Calculated properties

r2SCAN+rVV10 predicts that Mg₃PtPd₂ (No. 123) has an average volume per atom of 15.4 Å3/atom.
PET-MAD-S 1.6 (machine-learned potential) predicts that BaAs₃ (No. 14) has a Γ-point frequency of the computational cell's topmost phonon branch of 249.7 cm^-1.
r2SCAN meta-GGA predicts that pyrite-type GeN₂ (No. 205) has a G_VRH of 249.1 GPa, an E_VRH of 573.1 GPa, an elastic constant C11 of 555.0 GPa, an elastic constant C12 of 132.4 GPa and an elastic constant C44 of 278.0 GPa.
HSE06 hybrid DFT gives Hf₃Ag (No. 123) (remark: without LO-TO splitting) a highest phonon wavenumber at q = 0 (without LO–TO splitting) of 150 cm^-1.
HSE06 hybrid DFT predicts that Sc₃Cu₄Si₂ (No. 189) has a DOS near EF (about ±0.2 eV) of 0.365 states/eV per atom.
HISS predicts that Ba₃Ti₂S₇ (No. 139) (remark: doubtful) has a computed Eg of 0.95 eV.
sX-LDA predicts that A-type Y2O3 (P-3m1) (+1.8% shear strain between [0001] and [11-20]) has a computed Eg of 5.51 eV. In the lab, unstrained Y2O3 (cubic, Ia-3) shows a band gap of 5.6 eV.
SG4 gives InAl₂N₃ (No. 164) a computed smallest direct gap of 2.916 eV.
DFT-LDA gives Li2SrSnTe4 (I-42m) a ΔEf of -0.85 eV/atom.
HSE06 hybrid DFT gives Hg₄SSe₃ (No. 166) a computed Eg of 0.00 eV.
DFT-LDA predicts that Rb₂Ag₂TiSe₄ (No. 21) (on the lattice of K2Ag2TiSe4) has a computed Eg of 1.32 eV.
DFT-LDA gives Ir2CuZn5 (I4/mmm) an average volume per atom of 12.8 Å3/atom.
HSE06 hybrid DFT gives ZnO (P3m1) an average volume per atom of 11.9 Å3/atom. In the lab, ZnO (P63mc) shows a volume of 11.90 Å³/atom (293 K, diffraction).
AM05 predicts that YAlOSe₂ (No. 129) has a hole eff. mass (directional harmonic avg.) of 0.419 m0.
SevenNet-0 (machine-learned potential) predicts that TlInPd₂F₆ (No. 225) has a G_VRH of 9.65 GPa, an E_VRH of 27.56 GPa, a Γ-point frequency of the computational cell's topmost phonon branch of 266.8 cm^-1, a formation energy referenced to the Pm-3m phases of TlPdF₃ and InPdF₃ of -4.527 meV per atom, a Voigt-Reuss-Hill Poisson ratio ν_VRH of 0.428 and a longitudinal wave speed cL in a polycrystal of 3.394 km s⁻¹.
r2SCAN+D3(BJ)-ATM predicts that LiTa₂NbO₈ (No. 8) (remark: doubtful) has a hole eff. mass (directional harmonic avg.) of 3.897 m0.
DFT (PBEsol) gives WNbSi₂ (No. 99) an electron-phonon resistivity at 300 K of 28.4 uOhm cm.
DFT-LDA predicts that BaCaGa₄O₈ (No. 44) has a computed Eg of 3.12 eV.
r2SCAN meta-GGA predicts that BaRhAsO₆ (No. 149) has a lowest zone-center optical phonon frequency (negative if imaginary) of 90.90 cm^-1.
HSE06 hybrid DFT gives HfTiB₄ (No. 47) a Debye characteristic temperature from elastic data of 889.3 K.
HSE06 hybrid DFT predicts that Mg₄SeTe₃ (No. 31) has a ΔEf of -1.13 eV/atom.
HSE06+D3(BJ) predicts that Ta₂NbSnS₈ (No. 25) (on the lattice of Ta2NbVS8) has a computed Eg of 0.00 eV.
OFR2 gives AlGaP2 (P-4m2) (2 + 2 superlattice) an average volume per atom of 20.2 Å3/atom.
DFT-LDA gives HfZrTiS₆ (No. 8) a hole eff. mass (directional harmonic avg.) of 0.657 m0.